Simulation summary

We ran AM05 on Be (#194) and found that its volume is 7.9 Å³/atom. Experimentally, Be (P63/mmc) has a volume of 8.11 Å³/atom (diffraction). When CaFe4Sb12 skutterudite is calculated with vdW-DF-cx, the volume is 22.1 Å³/atom. We ran r²SCAN+D3 on pseudo-hollandite TlCr5Se8 (remark: D3 may have made this false) and found that its lattice constant a is 18.764 Å, its lattice constant b is 3.648 Å, its lattice constant c is 9.010 Å and its cell angle β is 104.83 degrees. When it is measured, a = 18.699, b = 3.594, c = 8.942 Å (diffraction, on the paper's own axes). When ilmenite NiTiO3 (#148) is calculated with RPBE, the energy of formation is -1.93 eV/atom. Experiment gives it a formation enthalpy of -1202 kJ/mol (298 K, Kubaschewski's thermochemical tables). When A-type Pr2O3 is calculated with revPBE+D3, the lattice constant a is 3.892 Å and the lattice constant c is 6.080 Å. As measured, it has a = 3.857, c = 6.012 Å (hexagonal). When Ba3V2O8 (#166) is calculated with optB88-vdW, the lattice constant a is 5.793 Å and the lattice constant c is 21.374 Å. In the lab, Ba3V2O8 (R-3m) shows a = 5.773, c = 21.339 Å (diffraction). We ran BLYP on perovskite KMgF3 (#221) (remark: the highest polar mode's) and found that its TO phonon at Γ is 406 cm⁻¹. We ran B3LYP on fcc Cs and found that its volume is 124.5 Å³/atom. When Cs (Im-3m) is measured, the volume is 110.45 Å³/atom (5 K, diffraction). When rutile MnF2 is calculated with HSEsol (remark: without LO-TO splitting), the top optical phonon is 486 cm-1. Experiment gives MnF2 (P42/mnm) a highest zone-centre phonon of 480.5 cm⁻¹ (rutile, antiferromagnetic, 5 K, Raman scattering). We ran HSE on HgSO4 (Pmn21) and found that its volume is 13.2 Å³/atom. In the lab, it shows a volume of 12.65 Å³/atom (diffraction). We ran LDA on VOCl (#59) and found that its calculated band gap is 0.00 eV. As measured, it has a band gap of 2.1 eV. When Mn2Al3Si3O11(OH)3 (#11) is calculated with revPBE, the energy of formation is -2.15 eV/atom. When CuSO4 (#62) is calculated with HSE06+D3, the electronic permittivity is 2.98. We ran an optimally tuned hybrid with spin-orbit coupling on BaSn2S5 (#56) (on the r2SCAN+rVV10 structure) and found that its calculated least direct gap is 2.92 eV. When Ruddlesden-Popper Sr2TiO4 (I4/mmm) is calculated with LDA, the electronic permittivity is 5.04. As measured, it has an electronic permittivity of 4.5 (powder, infrared reflectivity fit). We ran LDA on α-V2O5 (#59) and found that its lattice constant a is 3.519 Å, its lattice constant b is 11.600 Å and its lattice constant c is 3.985 Å. In experiments on V2O5 (Pmmn), a = 11.51, c = 4.37 Å (single crystal, on the paper's own axes).